First-principles data

r²SCAN+D3(BJ)-ATM gives barium zirconium titanium oxide (Ba3ZrTi2O9) (space group Amm2) (+1% equibiaxial strain in (001)) a strain energy E_s of 2.933 meV per atom and a half-trace of the in-plane stress tensor (compression negative) of 3.437 GPa.
rev-vdW-DF2 gives gallium selenide (space group P6_3/mmc) (+2% equibiaxial strain in (11-20)) an average volume per atom of 22.2 Å³ per atom. As measured, unstrained GaSe (P-6m2) has a volume of 24.14 Å³/atom (diffraction).
PBE+U predicts that rubidium manganese zinc fluoride (Rb3MnZn2F9) (space group P6_3/mmc) has a heat of formation of -2.88 eV atom⁻¹.
PBE+rVV10L gives tantalum niobium phosphide (TaNb3P4) (space group Cc) (Cc configuration, 50% heteroatomic pairs) (remark: doubtful: it includes the strain energy of another functional's geometry) a heat of formation of -1.01 eV atom⁻¹.
mBJ predicts that calcite-type gallium borate (+3% equibiaxial strain in (10-10)) (remark: doubtful) has a hole effective mass m_h* harmonically averaged over directions of 1.792 m0.
SevenNet-0 (machine-learned potential) gives Sc2Al3GaN6 (space group P4mm) an average volume per atom of 9.8 Å³ per atom.
DFT (PBE) predicts that K2WCl6 (space group Fm-3m) (remark: doubtful: it includes the strain energy of another functional's geometry) has a heat of formation of -1.35 eV atom⁻¹. In experiments on it, the formation enthalpy is -1359 kJ/mol (298 K, combustion calorimetry).
DFT (PBEsol) gives magnesium zinc oxide (MgZnO2) (space group R-3m) (-3% equibiaxial strain in (0001)) a minimum optical phonon frequency ω_min at the Γ point (imaginary modes negative) of 174.4 cm⁻¹ and an average high-frequency dielectric constant of 3.944.